First-principles data

Na<sub>2</sub>TlInBr<sub>4</sub> (space group P2/m); GGA-PBEsol; compression modulus 21 GPa
Sr2LuWO6 (space group C2/m); PET-OMAD-S (machine-learned potential); compression modulus 135 GPa
ScVO<sub>4</sub> (space group P2/c); GGA-PBEsol; compression modulus 164 GPa [experiment: ScVO4 (zircon, I41/amd): bulk modulus 178 GPa (300 K, high-pressure powder XRD)]
Zr<sub>2</sub>Zn<sub>3</sub>Ga (space group Pmm2); HSE; compression modulus 113 GPa
CaPbSO<sub>6</sub> (space group P312); LDA; compression modulus 117 GPa
Ti<sub>2</sub>PdAu<sub>3</sub> (space group P4mm); MACE-MPA-0 (machine-learned potential); compression modulus 169 GPa
Ta<sub>2</sub>NbMoS<sub>8</sub> (space group Pmm2); rVV10; compression modulus 54 GPa
MgHg3S2Se2 (space group Fmm2); GGA-PBEsol; compression modulus 54 GPa
Hf<sub>2</sub>TaW<sub>2</sub>N<sub>5</sub> (space group P3m1); GGA-PBEsol; compression modulus 327 GPa
ScZr<sub>2</sub>Zn (space group I-4m2); PET-OMAD-S (machine-learned potential) (remark: doubtful: the cell is unstable against strain in DFT); compression modulus 78 GPa
Sc<sub>2</sub>N (space group R-3m); HSE06+D3(BJ); compression modulus 120 GPa
TiTaWPt (space group F-43m); PET-MAD-S 1.6 (machine-learned potential); compression modulus 206 GPa
Pb<sub>4</sub>SeS<sub>2</sub>Te (space group C2/m); LDA; compression modulus 59 GPa
BaLaNiO<sub>4</sub> (space group I4mm); MACE-MPA-0 (machine-learned potential); compression modulus 99 GPa
Cr<sub>2</sub>Fe (space group Cmcm); GGA-PBEsol; compression modulus 249 GPa
TaAu<sub>5</sub> (space group Cmmm); HSE; compression modulus 165 GPa
W2Se3Te (space group Imm2); rVV10; compression modulus 47 GPa
TaRhNi (space group P6<sub>3</sub>/mmc); GGA-PBEsol; compression modulus 264 GPa
InGa<sub>3</sub>AlAs<sub>5</sub> (space group Imm2); GGA-PBEsol; compression modulus 67 GPa
TiNbGeC (space group P63mc); PET-MAD-S 1.6 (machine-learned potential); compression modulus 153 GPa
RbLiSeO<sub>4</sub> (space group F-43m); GGA-PBEsol; compression modulus 37 GPa
Sr6SnO8 (space group Fm-3m); rigid-ion Morse (force field); compression modulus 72 GPa
Y<sub>2</sub>Se<sub>3</sub> (space group C2/c); GGA-PBEsol; compression modulus 47 GPa
MnCoNiCd (space group F-43m); HSE; compression modulus 36 GPa
Mn3RuSn8 (space group P422); MACE-MPA-0 (machine-learned potential); compression modulus 66 GPa
PtPd5GeSi2 (space group Amm2); MACE-MPA-0 (machine-learned potential); compression modulus 172 GPa
CaAg<sub>2</sub>Sn<sub>3</sub> (space group P6/mmm); MACE-MPA-0 (machine-learned potential); compression modulus 44 GPa
Al<sub>6</sub>PAs<sub>5</sub> (space group P-4m2); PET-OMat-S (machine-learned potential); compression modulus 70 GPa
Zr<sub>2</sub>Co (space group I4/mmm); N12; compression modulus 126 GPa [experiment: Zr2Co (tetragonal CuAl2-type, I4/mcm): bulk modulus 100 GPa (303 K, high-pressure synchrotron XRD)]
ScZrIr2 (space group Cmmm); MACE-MPA-0 (machine-learned potential) (remark: doubtful: it relaxed to a cell whose proportions differ from the given one's by over 8%); compression modulus 171 GPa
YPdCu<sub>4</sub> (space group R3m); MACE-MPA-0 (machine-learned potential); compression modulus 95 GPa
ZrNi<sub>2</sub>Cu (space group I-4m2); SevenNet-l3i5 (machine-learned potential); compression modulus 165 GPa